First-principles data

1. InIr2Nb2 (P4/mbm, no. 127), on the lattice of Nb2Co2In: r²SCAN electronic density of states near the Fermi level (within about 0.2 eV) 0.538 states/eV per atom
2. Al2CdHfO6 (P-6m2, no. 187), on the lattice of CdGa2HfO6: mBEEF electronic density of states near the Fermi level (within about 0.2 eV) 0.086 states/eV per atom
3. Co3Ir2Rh (Pmm2, no. 25): DFT-LDA electronic density of states near the Fermi level (within about 0.2 eV) 1.413 states/eV per atom, spin polarization near the Fermi level -15.58 %, maximum atom-resolved spin moment 1.586 μ_B
4. AlNb2 (I4/mmm, no. 139): HISS electronic density of states near the Fermi level (within about 0.2 eV) 0.689 states/eV per atom, average Fermi velocity 4.071 10⁵ m/s
5. IrLiO6Pb2 (R3, no. 146): vdW-DF3-opt1 electronic density of states near the Fermi level (within about 0.2 eV) 0.492 states/eV per atom
6. As4Ca3Hg2 (C2/m, no. 12): GGA-PBEsol electronic density of states near the Fermi level (within about 0.2 eV) 0.129 states/eV per atom, Hill shear modulus 27.43 GPa, Young's modulus (Voigt–Reuss–Hill average) 69.67 GPa, Poisson's ratio (Hill) 0.270, polycrystalline P-wave velocity 3.642 km s⁻¹, transverse acoustic velocity vT in polycrystalline form 2.045 km s⁻¹
7. Ni3Co (P63/mmc), +2.4% biaxial strain in the (0001) plane: MS-B86bl (remark: doubtful: the cells may be in different spin or electronic states, so their differences needn't come from the stated change) electronic density of states near the Fermi level (within about 0.2 eV) 0.935 states/eV per atom, spin polarization near the Fermi level -68.59 %, maximum atom-resolved spin moment 1.954 μ_B; vs measured: unstrained Ni3Co (alloy, Fm-3m): ordered moment 1.9 μB (for Co, neutron diffuse scattering)
8. Cr2Si2Y (I4/mmm, no. 139): SCAN electronic density of states near the Fermi level (within about 0.2 eV) 0.397 states/eV per atom, maximum atom-resolved spin moment 3.221 μ_B
9. Ga2Sc3N5 (I4/mmm), on the lattice of Ga2Al3N5: GGA-PBEsol electronic density of states near the Fermi level (within about 0.2 eV) 0.015 states/eV per atom
10. hexagonal trinickel nitride, +3% biaxial strain in the (10-10) plane: r²SCAN electronic density of states near the Fermi level (within about 0.2 eV) 0.587 states/eV per atom, ΔE vs. the undeformed cell 15.26 meV atom⁻¹, average in-plane stress (σxx + σyy)/2 (tensile > 0) 8.266 GPa
11. Mg2ScIn3 (Cmmm): r²SCAN electronic density of states near the Fermi level (within about 0.2 eV) 0.421 states/eV per atom
12. Mo2Si4TaTi (Pmm2, no. 25), +2.4% biaxial strain in the (100) plane: HSE electronic density of states near the Fermi level (within about 0.2 eV) 0.288 states/eV per atom
13. Hf3VN (Pm-3m): TM electronic density of states near the Fermi level (within about 0.2 eV) 0.740 states/eV per atom
14. cubic BaFeO3, +2.4% uniaxial strain along [111], other dimensions held: r²SCAN electronic density of states near the Fermi level (within about 0.2 eV) 0.137 states/eV per atom, spin polarization near the Fermi level 71.12 %, maximum atom-resolved spin moment 3.483 μ_B, ΔE vs. the undeformed cell 6.234 meV atom⁻¹, longitudinal stress in uniaxial tension (+) or compression (−) 7.143 GPa
15. VTe2 (R3m), at 0.5 GPa: rev-vdW-DF2 electronic density of states near the Fermi level (within about 0.2 eV) 0.505 states/eV per atom, average Fermi velocity 2.464 10⁵ m/s, spin polarization near the Fermi level -47.57 %, maximum atom-resolved spin moment 0.826 μ_B
16. NbTaW2 (Pmmm, no. 47), +3% biaxial strain in the (001) plane, other dimensions held: rSCAN electronic density of states near the Fermi level (within about 0.2 eV) 0.794 states/eV per atom, average Fermi velocity 6.004 10⁵ m/s
17. C2GaInNb4 (P-6m2, no. 187), -2.4% biaxial strain in the (0001) plane: GGA-PBEsol electronic density of states near the Fermi level (within about 0.2 eV) 0.422 states/eV per atom, ΔE vs. the undeformed cell 17.53 meV atom⁻¹, average in-plane stress (σxx + σyy)/2 (tensile > 0) -8.052 GPa
18. NiAu8 (I4/mmm), -2% uniaxial strain along [100]: GGA-PBEsol electronic density of states near the Fermi level (within about 0.2 eV) 0.371 states/eV per atom, ΔE vs. the undeformed cell 1.519 meV atom⁻¹, longitudinal stress in uniaxial tension (+) or compression (−) -1.685 GPa
19. PtTa2 (I4/mcm, no. 140): rSCAN electronic density of states near the Fermi level (within about 0.2 eV) 0.644 states/eV per atom
20. NiCu4S5 (I-4): r²SCAN electronic density of states near the Fermi level (within about 0.2 eV) 0.803 states/eV per atom
21. AgCoLa2Mg (P4/mmm, no. 123): AM05 electronic density of states near the Fermi level (within about 0.2 eV) 0.652 states/eV per atom
22. Sc4GaC2Pb (P-6m2): BEEF-vdW electronic density of states near the Fermi level (within about 0.2 eV) 0.330 states/eV per atom
23. Al4La2MgZn3 (P-4m2, no. 115): r²SCAN electronic density of states near the Fermi level (within about 0.2 eV) 0.288 states/eV per atom, Hill shear modulus 49.66 GPa, Young's modulus (Voigt–Reuss–Hill average) 120.6 GPa, second-order elastic constant C11 127.6 GPa, second-order elastic constant C12 32.66 GPa, second-order elastic constant C13 50.20 GPa
24. Al4Ni2PtW (R3m, no. 160), +1.5% uniaxial strain along [11-20]: GGA-PBEsol electronic density of states near the Fermi level (within about 0.2 eV) 0.558 states/eV per atom, ΔE vs. the undeformed cell 1.458 meV atom⁻¹, longitudinal stress in uniaxial tension (+) or compression (−) 2.385 GPa